## Ni12Zn3Ge (Im-3m)
DFT-r2SCAN results
remark: doubtful: it includes the strain energy of another functional's geometry
energy of mixing from Ni3Ge and Ni3Zn in the Pm-3m structure: -0.199 meV/atom

## ScHfIr2 (I4/mmm), (100) surface, 8.8 Å film
BEEF-vdW results
remark: doubtful: it includes the strain energy of another functional's geometry
surface energy: 1.81 J/m²

## Hf2ZnN (R-3m), (11-20) surface, 9.6 Å film
DFT (LDA) results
work function: 3.13 eV

## GeBi2Te4 (R-3m), silicon-on-tellurium substitution (SiTe) (3-fold site), Si doping level: 25%
r2SCAN+rVV10 results
lattice constant a: 4.178 Å
lattice constant c: 40.59 Å
mean distance from the doped site to its 3 nearest neighbours: 2.734 Å
change in volume per atom: -10.21 %

## MgHg6Te7 (Cm)
PBEsol+D3 results
calculated gap between filled and empty levels: 0.000 eV

## stannite Cu2CdSnSe4
TASK results
calculated widest gap near the Fermi level: 0.966 eV
calculated gap between filled and empty levels: 0.278 eV
experiment: band gap 0.89 eV

## Mg9GaSn2 (P4/mmm), Al substituting for Sn, 1 in 8
DFT (LDA) results
remark: doubtful: it includes the strain energy of another functional's geometry
substitution energy: 0.55 eV

## TiCu2 (Cmcm), (010) surface, 9.0 Å film
DFT-PBEsol results
surface energy: 1.87 J/m²

## SnGe5Si2 (I-4)
RPA@r2SCAN results
energy of formation: 0.03 eV per atom

## CsNaPo (P4/nmm)
DFT (LDA) results
hole mass (harmonic mean over directions): 0.668 m_e
shear modulus (Hill average): 7.52 GPa
Young's modulus (Hill average): 19.77 GPa
elastic constant C11: 30.95 GPa
elastic constant C12: 8.29 GPa

## TaW2Mo, film, in (010) orientation,, approximately 11 Å thick, indexed in the ordered unit cell, with Nb on the outermost Mo sites
DFT-r2SCAN results
work function: 4.75 eV

## Ru5Rh, film, in (100) orientation,, film thickness ca. 12 Å, Miller–Bravais indices {10-11} in the hexagonal parent, Co substitution at the outermost Ru positions
DFT-PBEsol results
calculated band gap: 0.00 eV

## Y5Fe2 (C2/c)
DFT-r2SCAN results
calculated band gap: 0.00 eV

## Cd6Zn2SSe7 (P3m1), neutral cadmium monovacancy (VCd) (site 4 of 6), supercell size: 48 atoms
DD-r2SCANH results
remark: doubtful
net spin moment of the cell: 0.000 μB

## Mg2ZrIr3 (P2/m), hafnium-on-zirconium substitution (HfZr), 1-in-8 replacement
DFT-HSE06 results
remark: doubtful: it includes the strain energy of another functional's geometry
substitution energy: -0.23 eV

## CsLiMnTe2 (I-4m2)
DFT-r2SCAN results
remark: not the ground state
largest spin moment on one atom: 4.554 μB